| crystal | space group | case | method | remark | result | lab value |
|---|---|---|---|---|---|---|
| 6H-SiC | - | +3% biaxial strain in the (11-20) plane | r²SCAN | - | lowest optical phonon frequency at Γ (imaginary shown as negative) 142.9 cm-1; orientationally averaged electronic relative permittivity ε_r,∞ 6.779; direction-averaged n(0) 2.604 | unstrained SiC (6H, P63mc): electronic permittivity = 6.7 (300 K), refractive index = 2.6 (visible range) |
| KAgGa2S4 | I-42m | - | r²SCAN | without LO-TO splitting | ω_max(Γ) 350 cm-1 | - |
| TaFeIrZn | F-43m | - | MACE-MPA-0 (machine-learned potential) | - | bulk modulus B 223 GPa | - |
| Ti2Sn | I4/mmm | - | HISS | - | volume per atom 17.8 A^3/atom | Ti2Sn (P63/mmc): volume = 17.81 Å³/atom (diffraction) |
| Ba2HfO4 | I4/mmm | - | r2SCAN+D3(BJ)-ATM | - | computed minimum direct energy gap 4.033 eV | - |
| AlBiO3 | C2/m | - | HSE06 | - | d_min(O–first shell) 1.863 Å; distance from O to its farthest first-shell neighbor 2.071 Å | - |
| Al3PSb2 | P3m1 | +1.6% uniaxial strain along [0001] | GGA-PBEsol | without LO-TO splitting | ω_max(Γ) 419 cm-1 | - |
| BeZn5S4Se2 | P3m1 | - | r²SCAN | - | lowest optical phonon frequency at Γ (imaginary shown as negative) 41.33 cm-1; orientationally averaged electronic relative permittivity ε_r,∞ 5.612; direction-averaged n(0) 2.369; linear birefringence (e-ray index minus o-ray index) 0.016 | - |
| C2H3AgClN | P21/m | - | optB86b-vdW | doubtful: it includes the strain energy of another functional's geometry | ΔE_f -0.06 eV atom⁻¹ | - |
| MgHg2TeSSe | P21 | - | HSE06 | - | computed minimum direct energy gap 1.283 eV | - |
| CdRhNiSn | F-43m | - | HSE06 | without LO-TO splitting | ω_max(Γ) 180 cm-1 | - |
| NbW4VC6 | P-6m2 | - | r²SCAN | - | phonon-limited in-plane resistivity ρ_ab at 300 K 28.34 μΩ cm; electronic mean free path at T = 300 K 4.672 nm | - |
| beta-WB | - | +0.5% uniaxial strain along [001] | r²SCAN | without LO-TO splitting | ω_max(Γ) 660 cm-1 | - |
| hcp Ir | P63/mmc | +3.6% biaxial strain in the (11-20) plane | OFR2 | - | N(E) within ~0.2 eV of E_F 1.297 states/eV per atom; mean Fermi speed 5.011 10⁵ m/s; strain energy E_s 75.12 meV atom⁻¹; average of the two in-plane principal stresses (tension taken as positive) 22.44 GPa | - |
| Ta2Ni3Ir | R-3m | - | SevenNet-l3i5 (machine-learned potential) | - | G_VRH 69.06 GPa; Young's modulus (Voigt–Reuss–Hill average) 189.1 GPa; single-crystal elastic constant C11 399.1 GPa; single-crystal elastic constant C12 223.9 GPa; single-crystal elastic constant C13 204.6 GPa; single-crystal elastic constant C33 230.4 GPa | - |
| Rb6H4IBr | C2/m | on the lattice of Cs6H4IBr | r²SCAN | - | lowest optical phonon frequency at Γ (imaginary shown as negative) 24.89 cm-1; orientationally averaged electronic relative permittivity ε_r,∞ 2.484; direction-averaged n(0) 1.576 | - |